Crystal  Symmetry  Case  Theory  Remark  Calculated band gap [eV]  measured
W  -  under uniaxial strain of -0.5% in the [111] direction  TM  -  0.00  unstrained W (Im-3m): band gap = 0 eV (a metal, no gap)
BaSn3Te4  Cmmm  -  optB86b-vdW  -  0.43  -
orthorhombic Mo2MnVPt4  No. 65  -  LDA  -  0.00  -
tetragonal Cs2PoI6  No. 87  +4.5% biaxial strain parallel to (001), zero out-of-plane strain  HSE06  -  2.23  -
VMn3Sn2C2  P3m1  -  optPBE-vdW  -  0.00  -
hexagonal LiMgBi  No. 186  -  PBEsol+D3(BJ)  doubtful: the gap is so narrow that the bands may be crossed or inverted  0.10  LiMgBi (antifluorite type, F-43m): band gap = 0.4 eV
tetragonal AgAlS2  No. 115  under 1.5 GPa pressure  r²SCANh  -  2.83  AgAlS2 (I-42d) at ambient pressure: band gap = 3.13 eV (single crystal, room-temperature gap)
orthorhombic Bi2SiO5  No. 36  ε = -3% along [100], all other strain components zero  HSE06  -  3.86  -